We ran HSE on chlorine at the tellurium position (Cl_Te) in LiLuSTe [P3m1] (substitution level 1/9) (remark: doubtful) and found that its total spin moment m_s of the cell is 1 μ_B. When GdP [Fm-3m] is calculated with OFR2, the density of electronic states g(E) within roughly 0.2 eV on either side of the Fermi level is 0.089 states/eV per atom, the spin polarization near the Fermi level is 45.29 % and the maximum local spin moment is 6.666 μ_B. We ran AM05 on MgGa12 [Im-3] and found that its density of electronic states g(E) within roughly 0.4 eV on either side of the Fermi level is 0.392 states/eV per atom. We ran LDA on CaPdCuGa2 [I-4m2] and found that its formation energy from the elements is -0.5 eV/atom. We ran r²SCAN on Y3Cu2(1 0 0) surface [Cmmm] (8.9 Å thin film) and found that its density of electronic states g(E) within roughly 0.2 eV on either side of the Fermi level is 1.137 states/eV per atom. We ran HSE on a neutral nickel-site vacancy (V_Ni) (next to 9 Ni and 2 P) in LaNi8P2 [C2/m] (33 atoms per supercell, pure elements as reference) (remark: doubtful: it includes the strain energy of another functional's geometry) and found that its E_form is 1.2 eV. When KGdS2 (R-3m) is measured, a = 4.072 Å (X-ray diffraction). We ran GGA-PBEsol on KGdS2 [R-3m] and found that its length of lattice vector a is 4.041 angstrom, its unit-cell parameter c is 21.72 angstrom, its calculated density is 4.226 g/cm³, its average distance from each atom to its closest neighbor is 2.863 angstrom and its minimum nearest-neighbour distance is 2.762 angstrom. When Sr2Ag4ZnAl3 [P-4m2] is calculated with LDA, the density of electronic states g(E) within roughly 0.4 eV on either side of the Fermi level is 0.544 states/eV per atom. When HgZn2Te3(11-20) surface [P3m1] (8.8 Å thin film) is calculated with r²SCAN, the conduction band minimum below the vacuum level is 3.8 eV. When niobium at the tin position (Nb_Sn) in rock-salt SnSe [Fm-3m] (with 12.5% niobium) is calculated with GGA-PBEsol (remark: doubtful: the moment doesn't fit the electron count, so bands are partly filled on this k-mesh), the total spin moment m_s of the cell is 2.5 μ_B and the maximum local spin moment is 1.569 μ_B. When the (100) surface of SrScIn [P4/nmm] (7.4 Å film) is calculated with r2SCAN+SOC, the calculated E_gap is 0.0 eV. When a neutral lead-site vacancy (V_Pb) in Rb2PbTe2 [Ibam] (cell size N_atoms = 30) is calculated with r2SCAN+rVV10, the total spin moment m_s of the cell is 1.999 μ_B and the maximum local spin moment is 0.158 μ_B.